{"formula": "manganese titanate-II", "case": "P = 2.5 GPa", "measured": "MnTiO3 (R3c) at ambient pressure: ordered moment 3.9 μB (for Mn, at 2 K, by neutron diffraction)", "xc": "DFT-PBEsol", "largest spin moment on one atom [μB]": 4.315}
{"formula": "Sr2Lu2MnO6", "sg": "Cmce", "xc": "DFT-r2SCAN", "largest spin moment on one atom [μB]": 4.150}